Computed values

## CoVO(PO4) (space group C2/c)
r2SCAN+U results
magnetic moment: 0.62 μ_B/atom

## MgPb2TeO6 (space group R3)
DD-r2SCANH with spin-orbit coupling results
theoretical band gap E_g: 4.68 eV

## CrMnLaSr3O8 (space group Amm2)
r2SCAN+U results
theoretical direct gap E_g^dir: 2.17 eV

## ScTe (scandium monotelluride) (space group P6_3/mmc), non-spin-polarized
r2SCAN results
shear modulus: 34 GPa
elastic modulus: 88 GPa

## sperrylite (platinum diarsenide)
the RPA on formation and cohesion (on PBEsol's orbitals) results
ΔE_f^RPA: -0.59 eV per atom
experiment: formation enthalpy = -176 kJ/mol (give or take 0.051, at 298 K, from decomposition pressures by torsion effusion)

## MnLiSi2O6 (space group C2/c)
r2SCAN+U results
formation enthalpy: -2.75 eV per atom

## LiAuF6 (space group R-3)
r2SCAN, quasi-harmonic to first order results
mean linear thermal expansion coefficient at 300 K from r2SCAN: 47.0 ppm/K
mode-averaged Grüneisen parameter at 300 K calculated with the r²SCAN functional: 1.07
constant-volume thermal pressure coefficient at 300 K from the r2SCAN functional: 2.92 MPa/K

## BaTiO3 (space group C2)
GW (G0W0 from r2SCAN) results
theoretical band gap E_g: 3.92 eV
experiment: BaTiO3 (P4mm): band gap = 3.3 eV (n-type)

## CdMn2O4 (space group I41/amd)
PBE results
formation enthalpy: -1.50 eV per atom

## PdS2 (palladium disulfide) (space group P-3m1)
vdW-DF-cx results
E_exf: 31.7 meV/Å²

## TcMnBa2O6 (space group P6_3/mmc)
r2SCAN+U results
theoretical band gap E_g: 1.03 eV

## RhMnTlSe3 (space group P6_3mc)
r2SCAN results
ρ_calc: 7.06 g cm⁻³
energy above the convex hull of competing phases: 27 meV/atom
cohesive energy: 3.68 eV per atom